Simulation summary

1. La6Ir2O in P21/c: r²SCAN K0 53 GPa
2. TmZn3 in Pnma: r²SCAN average volume per atom 17.4 Å³ per atom
3. Zr₂Hf₃Sc in P6mm, no. 183: r²SCAN average volume per atom 22.4 Å³ per atom
4. SnAgTe₂ in P4/mmm, no. 123, (111) surface plane: r2SCAN+rVV10 (remark: perhaps lowered by a distortion) surface energy per unit area 0.44 J m⁻²
5. tetragonal Ta₂Bi₂SrO₉: r2SCAN+rVV10 average volume per atom 13.3 Å³ per atom; vs measured: volume = 13.85 Å³/atom (diffraction)
6. chalcopyrite MgSiP₂ in I4̄2d, no. 122: HSE calculated Eg^dir 1.99 eV, crystallographic density Dx 2.28 g/cm³, energy above the convex hull of competing phases -68 meV per atom; vs measured: band gap = 2.2 eV, density = 2.296 g/cm³ (chalcopyrite, X-ray)
7. Al₃Cr in I4/mmm, no. 139, (112) surface plane: r²SCAN E_vac − EF 4.24 eV
8. In2CS in I-42d: r²SCAN calculated Eg^dir 0.97 eV
9. ZrRb₂Te₃ in P2₁/c, no. 14: r2SCAN+rVV10 K0 16 GPa
10. Au₂NiGeO₄ in P2/m, no. 10: r2SCAN+U average volume per atom 11.9 Å³ per atom
11. Ag2Ga2SeS3 in C2: derived from AMSET without the carriers' screening of phonons (r2SCAN's bands fitted to HSE06's, with spin-orbit coupling), and from the phonons' Boltzmann equation (r2SCAN+rVV10) peak n-type ZT at 600 K with the lattice thermal conductivity scaled from 300 K 0.55
12. Mg4CuIn in C2/c: r²SCAN crystallographic density Dx 3.68 g/cm³, energy above the convex hull of competing phases 26 meV per atom, E_coh per atom 2.28 eV per atom, DOS(EF) 0.33 per eV per atom